{"formula": "CdCl2", "sg": "R-3m", "xc": "DFT-LDA", "cell volume per atom [Å³/atom]": 22.8, "lab value": "volume = 24.94 Å³/atom (diffraction)"}
{"formula": "Al2GaPtRu2", "sg": "No. 65", "xc": "r2SCAN+rVV10+SOC", "N(E_F) [states/eV per atom]": 0.203}
{"formula": "ordered Al2Hf0.5Zr0.5O5", "sg": "No. 38", "xc": "mBJ", "hole effective mass (harmonic mean over directions) [m₀]": 1.415}
{"formula": "ordered ZnTe0.5Se0.5", "sg": "No. 115", "xc": "GGA-PBEsol", "crystal density [g/cm³]": 5.588, "mean NN distance [angstrom]": 2.505, "avg. distance from Te to its 4 NNs [angstrom]": 2.598, "avg. distance from Se to its 4 NNs [angstrom]": 2.474}
{"formula": "(11-20)-oriented GeO4Zn3 surface", "sg": "No. 160", "case": "film thickness 6.8 Å", "xc": "GGA-PBE", "specific surface energy [J/m^2]": 0.45}
{"formula": "(11-20)-oriented ordered Mg0.5Cd0.5S surface", "sg": "No. 156", "case": "film thickness 10.2 Å", "xc": "GGA-PBE", "ionization potential [eV]": 6.29}
{"formula": "marcasite-type nickel diarsenide", "case": "point defect Al_Ni, 25% Al substitution", "xc": "DFT-LDA", "density of states within about 0.4 eV of the Fermi energy [states/eV per atom]": 0.364}
{"formula": "Al2LuO6Sc", "sg": "No. 164", "case": "point defect Cl_O (site 1 of 3), 1-in-18 replacement", "xc": "r2SCAN+rVV10", "substitution energy E_sub [eV]": 6.01}
{"formula": "(10-10)-oriented anti-NiAs-type niobium nitride surface", "case": "film thickness 10.1 Å", "xc": "PET-OMat-S (machine-learned potential)", "specific surface energy [J/m^2]": 1.54}
{"formula": "low cristobalite (silica)", "case": "(100)-oriented surface, film thickness 7.5 Å", "xc": "GGA-PBEsol", "mean NN distance [angstrom]": 1.622, "height difference between the highest and lowest nuclei in the film [angstrom]": 4.572, "smallest interatomic separation [angstrom]": 1.616}
{"formula": "(11-20)-oriented ordered Cd0.5Hg0.5Te surface", "sg": "No. 156", "case": "film thickness 4.6 Å", "xc": "PBE+D3", "specific surface energy [J/m^2]": 0.25}
{"formula": "ordered In0.75Ga0.25Se0.75S0.25", "sg": "No. 156", "case": "point defect P_Se (site 2 of 3), 1-in-12 replacement", "xc": "PBE+D3(BJ)", "length of lattice vector a [angstrom]": 3.952, "unit-cell parameter c [angstrom]": 15.94, "mean dopant-site bond length (CN = 3) [angstrom]": 2.498, "ΔV/V (per-atom volumes) [%]": -1.349}
{"formula": "ordered Ba0.5Sr0.5HfO3", "sg": "No. 121", "xc": "MACE-MPA-0 (machine-learned potential)", "cell volume per atom [Å³/atom]": 14.4}
{"formula": "Mo2NbS8W", "sg": "No. 156", "case": "neutral point defect V_S (site 4 of 8), pure-element reservoirs, 36-atom supercell", "xc": "rev-vdW-DF2", "remark": "doubtful: it includes the strain energy of another functional's geometry", "formation energy [eV]": 2.86}
{"formula": "(11-20)-oriented Cd2FN surface", "sg": "No. 166", "case": "film thickness 6.9 Å", "xc": "DFT-LDA", "workfunction [eV]": 4.60}
{"formula": "ordered Ga0.5Al0.5P", "sg": "No. 115", "case": "neutral point defect Ga_P, pure-element reservoirs, 32-atom supercell", "xc": "revPBE", "remark": "doubtful: it includes the strain energy of another functional's geometry", "formation energy [eV]": 3.47}
{"formula": "CsI3", "sg": "Pnma", "case": "(001) surface, 10.5 Å film", "xc": "GGA-PBE", "specific surface energy [J/m^2]": 0.06}
{"formula": "Ge4Te3Se", "sg": "R3m", "xc": "r²SCAN", "compression modulus [GPa]": 33}
{"formula": "O20RuTiV4W2", "sg": "No. 6", "xc": "r2SCAN+rVV10", "mixing energy relative to RuV2WO10 and TiV2WO10 in the Pmn21 structure [meV per atom]": -6.922}
{"formula": "hexagonal close-packed ruthenium", "case": "neutral point defect V_Ru, 36-site supercell", "xc": "r²SCAN", "density of states within about 0.4 eV of the Fermi energy [states/eV per atom]": 0.826}
{"formula": "rock salt silver chloride", "xc": "PET-MAD-S 1.6+D3(BJ) (machine-learned potential)", "cell volume per atom [Å³/atom]": 20.9, "lab value": "volume = 21.33 Å³/atom (diffraction)"}
{"formula": "(0001)-oriented Al3Ni2 surface", "sg": "No. 166", "case": "film thickness 9.9 Å", "xc": "EAM (force field)", "specific surface energy [J/m^2]": 1.20}
{"formula": "ordered Zr0.5Ti0.5O2", "sg": "No. 109", "xc": "GGA-PBEsol", "theoretical band gap [eV]": 2.34, "lab value": "Zr0.5Ti0.5O2 (alloy, Pbcn): band gap = 3.65 eV (diffuse reflectance at room temperature)"}
{"formula": "gamma-titanium aluminide", "sg": "No. 123", "xc": "PET-MAD-S 1.6 (machine-learned potential)", "formation energy [eV per atom]": -0.46, "lab value": "formation enthalpy = -72.7 kJ/mol, or -0.377 eV per atom"}
{"formula": "sudburyite (palladium antimonide)", "sg": "No. 194", "case": "point defect Pb_Sb, 1-in-16 replacement", "xc": "DFT-LDA", "remark": "doubtful", "substitution energy E_sub [eV]": 0.34}
{"formula": "AlIn2N6Sc3", "sg": "No. 12", "xc": "DFT-LDA", "remark": "doubtful", "m_e* [m₀]": 0.28}
{"formula": "(100)-oriented zirconium silicate surface", "sg": "No. 119", "case": "film thickness 5.6 Å", "xc": "HSE06@PBE", "ionization potential [eV]": 7.12}
{"formula": "ordered Si0.1Ge0.9", "sg": "No. 8", "xc": "PET-MAD-S 1.6 (machine-learned potential)", "cell volume per atom [Å³/atom]": 22.6}
{"formula": "(100)-oriented Co2NiSi6 surface", "sg": "No. 139", "case": "film thickness 5.6 Å", "xc": "GGA-PBE", "density of states within about 0.2 eV of the Fermi energy [states/eV per atom]": 0.508}
{"formula": "As5In6N", "sg": "No. 157", "case": "point defect Al_In (site 2 of 3), 1-in-18 replacement", "xc": "HSE", "theoretical largest energy gap near the Fermi level [eV]": 0.246, "theoretical energy gap between occupied and unoccupied states [eV]": 0.246}
{"formula": "ordered Mg0.4Zn0.6O", "sg": "No. 8", "case": "point defect Au_Mg (site 2 of 2), 16.7% Au substitution", "xc": "GGA-PBEsol", "total spin moment per cell [μ_B]": 0.926, "largest local spin magnetic moment μ_spin [μ_B]": 0.298}
{"formula": "ordered Zn0.75Cd0.25Se", "sg": "No. 215", "xc": "PET-OMAD-S+D3(BJ) (machine-learned potential)", "longitudinal sound velocity v_l (polycrystalline) [km s⁻¹]": 4.142, "polycrystalline transverse sound velocity [km s⁻¹]": 2.075, "θ_D from the mean sound velocity [K]": 243.8}